Formula	Symmetry	Case	Method	Volume [A^3/atom]	measured
Ti$_2$MoFe	P2/m, monoclinic	+1% axial strain in the [001] direction	DFT-PBE	14.6	-
GeSi7	R3	-1% biaxial strain in the (0001) plane	GFN1-xTB (tight binding)	20.2	-
HfZrSiGe	Pm, monoclinic	-	DFT-r2SCAN	17.8	-
Al$_4$P$_3$As	I$\bar{4}$2m, tetragonal	(001)-plane biaxial strain: -0.5%	DFT-PBEsol	20.9	-
PtPdGeSi	Pmn21	-	PET-OMat-S (machine-learned potential)	16.0	-
Sr2MgB2O6	C2/m	-	DFT-PBE	11.7	volume = 11.35 Å³/atom (113 K, diffraction)
bcc tungsten	-	-	LAK	16.2	volume = 15.85 Å³/atom (diffraction)
Be$_3$ZnO$_4$	I$\bar{4}$2m, tetragonal	(001)-plane biaxial strain: +0.5%	DFT-PBE	8.2	-
Mg2CdZnO4	C2/m	-	MACE-MPA-0 (machine-learned potential)	10.9	-
Pb2HfZrO6	P4/mmm	at 8 GPa	DFT-PBE	13.9	-
Na$_2$ReCl$_6$	Fm$\bar{3}$m, cubic	-	PET-OMat-S (machine-learned potential)	26.0	-
NaOsCa$_2$O$_6$	Fm$\bar{3}$m, cubic	-	rVV10	12.8	-